Computed values

With r2SCAN, we obtain for Co3 W1 (space group R-3m) a volume per atom of 11 Å³/atom. As measured, Co3 W1 (P63/mmc) has a volume of 11.69 Å³/atom (diffraction).